First-principles data

According to SevenNet-l3i5+D3(BJ) (machine-learned potential), O8 Sn3 Ti1 (No. 71) has a volume per atom of 12.0 Å³/atom.

According to TPSS, cubic potassium germanium triiodide has a volume per atom of 40.9 Å³/atom.

At the GGA-PBEsol level, ordered CdSe0.5Te0.5 (No. 160) shows a volume per atom of 31.7 Å³/atom.

According to SevenNet-l3i5 (machine-learned potential), body-centered cubic niobium metal (at 2 GPa) has a volume per atom of 18.1 Å³/atom. As measured, Nb (Im-3m) at ambient pressure has a volume of 18.07 Å³/atom (diffraction).